DFT results

## HgCdPBr [Pmm2], external pressure of 4 GPa
SevenNet-l3i5 (machine-learned potential) results
remark: doubtful: it relaxed to a cell whose proportions differ from the given one's by over 8%
cell volume per atom: 28.0 Å^3/atom

## B2 MgAg [Pm-3m], -1.5% uniaxial strain along [110]
EAM (force field) results
strain energy: -0.567 meV atom⁻¹
uniaxial stress (tension positive): 0.735 GPa

## orthorhombic tridymite (SiO2) [C2221], [010] axis strained uniaxially by +4.5%
DFT-PBEsol results
longest Si–neighbour distance in the first coordination sphere: 1.621 Å
average strain perpendicular to the loading direction: -0.863 %

## AlInSb2 [P3m1], -1% isotropic strain within the (0001) plane
hybrid DFT (HSE06) results
theoretical bandgap: 1.04 eV

## CaMnBi2 [P4/nmm], +4.5% shear strain between [110] and [001]
PW91 results
remark: not the ground state
electronic density of states near the Fermi level (within about 0.2 eV): 0.693 states/eV per atom
spin polarization near the Fermi level: -25.60 %
maximum local spin moment: 4.054 μ_B
strain energy: 3.417 meV atom⁻¹
shear stress: 0.856 GPa
measured: CaMnBi2 (P4/nmm): ordered moment = 3.73 μB (for Mn, at 10 K, by neutron diffraction, on a powder)

## BiInSe [P3m1]
PBE+D3(BJ) results
theoretical bandgap: 0.00 eV

## Cu2Co4Ho2P5 [I4/mmm]
DFT-PBE results
cell volume per atom: 13.9 Å^3/atom

## ZrSe2 [I41/amd]
PBE+D3(BJ) results
formation energy per atom: -1.19 eV atom⁻¹